{"compound": "C4H13Cl2N5O2", "space_group": "C2/c", "method": "r2SCAN+rVV10", "V/N [A^3/atom]": 10, "measured": "volume = 10.19 Å³/atom (298 K, diffraction)"}
{"compound": "orthorhombic langbeinite-type K2Cd2S3O12", "method": "DFT-r2SCAN", "V/N [A^3/atom]": 14, "measured": "volume = 14.04 Å³/atom (diffraction)"}
{"compound": "GeH4 (monogermane)", "space_group": "No. 19", "method": "r2SCAN+rVV10", "V/N [A^3/atom]": 13}
{"compound": "TiSe2 (titanium(IV) selenide)", "space_group": "No. 227", "method": "DFT-r2SCAN", "V/N [A^3/atom]": 23, "measured": "TiSe2 (P-3m1): volume = 21.60 Å³/atom (diffraction)"}
{"compound": "CoSI", "space_group": "C2/m", "method": "r2SCAN+rVV10", "V/N [A^3/atom]": 22}
{"compound": "Ti2TaB4", "space_group": "Immm", "method": "DFT-r2SCAN", "V/N [A^3/atom]": 10}
{"compound": "WCuBa2O6", "space_group": "No. 12", "method": "DFT-r2SCAN", "V/N [A^3/atom]": 14, "measured": "WCuBa2O6 (I4/m): volume = 13.37 Å³/atom (diffraction)"}
{"compound": "InMgY", "space_group": "No. 189", "method": "DFT-r2SCAN", "V/N [A^3/atom]": 25}
{"compound": "SnCu3Cs2F12", "space_group": "No. 166", "method": "r2SCAN+U", "V/N [A^3/atom]": 17}
{"compound": "Pa2RbSe5", "space_group": "No. 71", "method": "r2SCAN+rVV10", "V/N [A^3/atom]": 29}
{"compound": "SrAu4In6", "space_group": "I-42m", "method": "DFT-r2SCAN", "V/N [A^3/atom]": 25}
{"compound": "C6H5ClN2O2", "space_group": "No. 2", "method": "r2SCAN+rVV10", "V/N [A^3/atom]": 10, "measured": "volume = 11.07 Å³/atom (295 K, diffraction)"}
{"compound": "SmNd2Rb3O6", "space_group": "No. 12", "method": "DFT-r2SCAN", "V/N [A^3/atom]": 19}
{"compound": "tetragonal ammonium bromide", "method": "r2SCAN+rVV10", "V/N [A^3/atom]": 11, "measured": "volume = 11.70 Å³/atom (diffraction)"}
{"compound": "Pd6Cu5Si", "space_group": "Cmmm", "method": "DFT-r2SCAN", "V/N [A^3/atom]": 13}
{"compound": "AlIr3Sc2", "space_group": "No. 194", "method": "DFT-r2SCAN", "V/N [A^3/atom]": 16}